DFT results

| formula | space group | case | functional | V/N [Å³ per atom] | experiment |
|---|---|---|---|---|---|
| Mg$_5$Al$_2$Te$_8$ | I$\bar{4}$m2 | - | HSE06 hybrid DFT | 33.2 | - |
| Cu2ZnSiSe4 | Pmn21 | - | r2SCAN meta-GGA | 21.1 | - |
| NdScSe$_3$ | Pnma | - | r²SCAN+rVV10 | 24.4 | - |
| Y$_3$CrO$_6$ | R$\bar{3}$ | - | r2SCAN meta-GGA | 13.4 | - |
| Ta$_3$Se | P4/nmm | - | rev-vdW-DF2 | 18.7 | - |
| Ni$_7$Be | Fm$\bar{3}$m | - | r2SCAN meta-GGA | 10.2 | - |
| Zr$_2$Co$_2$Pb | P4/mbm | treated as non-magnetic | r2SCAN meta-GGA | 17.2 | - |
| CoIn | P6/mmm | - | revTPSS | 16.9 | - |
| zinc pyrovanadate | P2$_1$/c | - | r2SCAN meta-GGA | 11.7 | Zn2V2O7 (C2/m): volume = 12.71 Å³/atom (diffraction) |
| Hg3ZnTe4 | I-42m | - | r²SCAN+rVV10 | 32.9 | - |
| CaHg$_3$ | P6$_3$/mmc | - | r2SCAN meta-GGA | 24.5 | - |
| Sr$_2$MnZrO$_6$ | Fm$\bar{3}$m | - | r²SCAN+U | 12.4 | - |
| KMgSb | P4/nmm | - | r2SCAN meta-GGA | 31.9 | volume = 31.65 Å³/atom (diffraction) |
| Sr3Ga3Al | Imm2 | - | r²SCAN+rVV10 | 28.9 | - |
| ordered Mg$_{0.25}$Zn$_{0.75}$S | P3m1 | - | r2SCAN meta-GGA | 20.3 | - |
| CaAuP | P6$_3$/mmc | - | GGA-PBEsol | 20.2 | volume = 20.47 Å³/atom (diffraction) |
| ZnF2 | Pbcn | - | r2SCAN meta-GGA | 11.3 | ZnF2 (P42/mnm): volume = 11.55 Å³/atom (diffraction) |
| BaAg6Ge2 | P4/mmm | - | r²SCAN+rVV10 | 20.2 | - |
| zircon-type praseodymium vanadate | - | - | r2SCAN meta-GGA | 14.8 | - |
| iron monoxide | C2/c | - | HSE06 hybrid DFT | 10.2 | FeO (R-3m): volume = 10.04 Å³/atom (12 K, diffraction) |
| Ba$_3$SrCa$_2$W$_2$O$_{12}$ | Pm | - | r²SCAN+rVV10 | 14.5 | - |
| Li$_4$LaGe$_2$ | P4$_2$/mnm | - | r2SCAN meta-GGA | 19.5 | - |
| CaTm$_2$O$_4$ | Fd$\bar{3}$m | - | HSE06 hybrid DFT | 15.1 | - |
| Sr$_4$Nb$_2$O$_9$ | P6$_3$/m | - | r²SCANh | 15.6 | - |
| Cu$_2$BeSnTe$_4$ | I$\bar{4}$ | - | HSE06 hybrid DFT | 27.2 | - |
| CsIr$_2$P$_2$ | I4/mmm | - | r2SCAN meta-GGA | 22.5 | - |
| ScIn$_2$Te$_4$ | R$\bar{3}$m | - | r²SCAN+rVV10 | 33.9 | - |
| AlMo$_4$S$_8$ | F$\bar{4}$3m | - | GGA-PBEsol | 17.4 | volume = 17.65 Å³/atom (diffraction) |
| Th6Mn23-type Y$_6$Fe$_{23}$ | - | - | r2SCAN meta-GGA | 15.3 | volume = 15.35 Å³/atom (diffraction) |
| YHf$_2$Ru$_3$ | P$\bar{3}$m1 | - | r2SCAN meta-GGA | 17.6 | - |
| calcium digermanide | P$\bar{3}$m1 | - | r2SCAN meta-GGA | 23.0 | - |
| inverse spinel MgGa2O4 | Imma | - | r2SCAN meta-GGA | 10.1 | - |